| Formula | Case | Theory | Result | measured |
|---|---|---|---|---|
| LaRhSb2 | (100) film, ~13 Å thick, indexed on the ordered crystal's axes, outermost La replaced by Lu | N12 | near-Fermi-level density of states (DOS, window half-width ≈ 0.2 eV) 0.712 states/eV per atom | - |
| full-Heusler Co2FeAl | - | hybrid DFT (HSE06) | near-Fermi-level density of states (DOS, window half-width ≈ 0.4 eV) 0.480 states/eV per atom; spin polarization around the Fermi energy -46.15 %; largest local spin magnetic moment μ_spin 3.173 μB | CoFe0.5Al0.5 (Pm-3m): ordered moment = 2.68 μB (film, 10 nm, for Fe, 300 K, XMCD sum rules) |